According to r2SCAN+rVV10, SnTe₂ (space group I4/mmm, #139) has a V/N of 31.6 Å³ per atom.
According to PBEsol, NaSrSeCl (space group R3m) has a V/N of 27.5 Å³ per atom.
According to r2SCAN+D3(BJ), AlSiS (space group R-3m, #166) has a V/N of 21.2 Å³ per atom.
At the r2SCAN+D3(BJ) level, Ga₂SeS (space group R3m, #160) shows a V/N of 22.9 Å³ per atom.
At the rSCAN level, Zn₂Ga (space group P-3m1, #164) shows a V/N of 15.4 Å³ per atom.
At the r2SCAN level, Sc₂ZrN₂ (space group R-3m, #166) shows a V/N of 14.5 Å³ per atom.
At the LDA level, GeSi₇ (space group I-42m, #121) ((001) plane strained biaxially by +2%) shows a V/N of 20.5 Å³ per atom.
At the LDA level, In₃Ga₂AlN₆ (space group P3m1, #156) shows a V/N of 13.0 Å³ per atom.
At the r2SCAN level, stannite-type Cu₂ZnSiTe₄ ((100) plane strained biaxially by +2.4%) shows a V/N of 27.1 Å³ per atom.
According to HSE06, La₂Y₃LiS₈ (space group P1, #1) has a V/N of 21.6 Å³ per atom.
At the PBEsol level, Ag₂In₃Al₃ (space group R32, #155) shows a V/N of 19.8 Å³ per atom.
At the r2SCAN level, Al₃B₂As₅ (space group Imm2, #44) shows a V/N of 18.9 Å³ per atom.
According to r2SCAN, tetragonal PbTiO3 (space group P4mm) (+4.5% biaxial strain in the (110) plane) has a V/N of 14.0 Å³ per atom. In experiments on unstrained PbTiO3 (P4mm), the volume is 12.63 Å³/atom (diffraction).
At the WC level, BeO (space group P42/mnm) shows a V/N of 7.3 Å³ per atom. When it is measured, the volume is 6.97 Å³/atom (diffraction).
At the r2SCAN level, Ru₂Si (space group Fm-3m, #225) (at p = 12 GPa) shows a V/N of 13.9 Å³ per atom.
According to HSE06, SrYCuSe₃ (space group Cmcm, #63) has a V/N of 24.6 Å³ per atom.
At the HSE06 level, Ta₄Mo (space group R-3m, #166) shows a V/N of 17.5 Å³ per atom.
At the PBEsol level, CdHg₃Te₄ (space group R3m, #160) (at p = 2 GPa) shows a V/N of 33.0 Å³ per atom.
According to vdW-DF3-opt1, PdRuGe (space group P6₃/mmc, #194) has a V/N of 14.2 Å³ per atom.
At the PBEsol level, WVSiGe (space group Pmm2, #25) shows a V/N of 14.3 Å³ per atom.
At the PBEsol level, K2HfH6 (space group P-62m) shows a V/N of 12.2 Å³ per atom.
According to r2SCAN+rVV10, Sn₇Ge₆Pb₃ (space group Pm, #6) has a V/N of 31.0 Å³ per atom.
At the r2SCAN level, V₄Ta (space group R-3m, #166) shows a V/N of 14.3 Å³ per atom.
At the PBEsol0+SOC level, GaP (space group P4₂/mnm, #136) shows a V/N of 21.0 Å³ per atom. Experimentally, GaP (F-43m) has a volume of 20.24 Å³/atom (diffraction).
At the r2SCAN+D3(BJ) level, BiSbSeTe₂ (space group P2/m, #10) shows a V/N of 32.0 Å³ per atom.
According to PBEsol, Ti₄Bi₂Sb₅As (space group Amm2, #38) ((010) plane strained biaxially by +2.4%) has a V/N of 21.7 Å³ per atom.
At the r2SCAN level, Li6YLuAs4 (space group C2/m) (+2% biaxial strain in the (100) plane) shows a V/N of 17.7 Å³ per atom.
At the r2SCAN level, Al₃PAs₂ (space group P6₃mc, #186) (uniaxial strain ε = -3% along [1-100]) shows a V/N of 21.7 Å³ per atom.
At the optB86b-vdW level, Ta₅W (space group P4/mmm, #123) shows a V/N of 17.5 Å³ per atom.
At the LAK level, Sn3Si (space group P-4m2) shows a V/N of 32.9 Å³ per atom.
At the PET-OMAD-S (machine-learned potential) level, InAl₂Sb₃ (space group Pmn2₁, #31) shows a V/N of 30.8 Å³ per atom.
At the r2SCAN+rVV10 level, ZnN₆ (space group P2₁/c, #14) ((100) plane strained biaxially by +0.5%) shows a V/N of 13.4 Å³ per atom.